The (010) surface of Al2InGa3Sb6 (Cm) (6.6 Å film) was studied in LAK, where its electron affinity equals 4.53 eV. L12 Fe3Pd(111) (Pm-3m, #221) (8.6 Å thick film) was studied in GGA-PBE (remark: doubtful: differences from other cells or methods may come from unequal k-meshes, smearings or other settings), where its largest spin moment on one atom equals 2.906 μB. Within LDA, lanthanum gallium aluminum oxide (La2GaAlO6) (I4/m, #87) is found to have a mean electron mass of 0.60 electron masses. Cd3Hg3Be2Zn4S12 (Cm) was studied in GGA-PBE, where its energy of mixing from CdHgZn2S4 and CdHgBe2S4 in the P3m1 structure equals -2.752 meV/atom. Within GGA-PBE, hexagonal-diamond germanium(10-11) (P6_3/mmc, #194) (10.9 Å slab, dangling bonds saturated with H) is found to have a surface energy relative to the bulk and H2 molecules of 0.390 J/m². Within GGA-PBE, half-Heusler ScPtSb is found to have a lattice constant a of 6.391 Å. When it is measured, a = 6.312 Å (powder). The P(C) defect in TiMo3CN3 (P3m1, #156) (1/4 substitution) was studied in SCAN (remark: doubtful: it includes the strain energy of another functional's geometry), where its substitution energy equals 0.99 eV. Within optB88-vdW, α-rhodium sesquioxide(0001) (9.2 Å thick film) (remark: doubtful: it includes the strain energy of another functional's geometry) is found to have a surface energy of 1.66 J/m². Within r²SCAN, the Cu(Ag) defect (9-fold site) in Mg-Y-Ag compound MgYAg (P31m, #157) (1/9 substitution) is found to have a lattice constant a of 7.585 Å, a lattice constant c of 4.196 Å, a mean distance from the doped site to its 9 nearest neighbours of 2.989 Å and a change in volume per atom of -1.024 %. Cd2AsCl(11-20) (P3m1, #156) (4.5 Å thick film) was studied in RPBE, where its calculated band gap equals 1.89 eV. Within r²SCAN, the (010) surface of Nb-W-Mo compound NbWMo2 (Cmm2, #35) (6.8 Å thick film) is found to have a surface energy of 3.09 J/m². B4 zinc(II) oxide(10-10) (8.4 Å thick film) was studied in HSE06@PBE, where its calculated smallest direct gap equals 2.710 eV. Measurements on bulk ZnO (P63mc) find a band gap of 3.44 eV (0 K, direct). The (10-10) surface of cesium tantalum telluride (CsTaTe3) (P6_3/mmc, #194) (13.8 Å thick film) was studied in r²SCAN, where its work function equals 3.85 eV. the Au-Mg compound AuMg (R-3m, #166) was studied in GGA-PBEsol, where its calculated band gap equals 0.00 eV. Within GGA-PBE, alpha-BFO is found to have a largest spin moment on one atom of 3.597 μB. Experiment gives it an ordered moment of 3.7 μB (perovskite, for Fe, neutron diffraction). Within GGA-PBEsol, a neutral Co vacancy in layered LiCoO2 (R-3m) (28-atom cell, from the pure elements) is found to have a defect formation energy of 2.37 eV. Within GGA-PBE, KLiBiNbO6 (R3, #146) is found to have a density of 5.447 g/cm³, a mean distance to the nearest neighbour of 2.057 Å, a lattice constant a of 5.740 Å, a lattice constant c of 14.23 Å, a mean distance from Li to its 3 nearest neighbours of 2.039 Å and a mean distance from K to its 3 nearest neighbours of 2.636 Å. A neutral O vacancy in α-PbO (P4/nmm) (32-atom cell) was studied in rev-vdW-DF2, where its mean outward shift of the defect site's first shell of neighbours equals -0.058 Å and its largest shift of a host atom equals 0.058 Å. An ultrathin sheet of magnesium lead oxide (MgPbO2) (P4mm, #99) (1-layer) was studied in LDA (remark: doubtful), where its electron affinity equals 2.38 eV. An ultrathin sheet of titanium tin sulfide (TiSn2S6) (C2/m, #12) (2L) was studied in r²SCAN, where its ionization potential equals 6.73 eV. γ-nickel(111) (8.0 Å thick film) was studied in WC, where its calculated band gap equals 0.00 eV. When bulk Ni (Fm-3m) is measured, the band gap is 0 eV (a metal, no gap). AlIn3Sb3N (R3m, #160) was studied in r²SCAN, where its energy of formation equals -0.07 eV per atom. indium gallium sulfide (In3GaS4) (Pm, #6) was studied in r2SCAN+D3(BJ), where its energy of formation equals -0.76 eV per atom. the Be-Ga-Ti compound BeGa2Ti3 (P-3m1, #164) was studied in r²SCAN, where its density of states within about 0.4 eV of the Fermi level equals 0.810 states/eV per atom.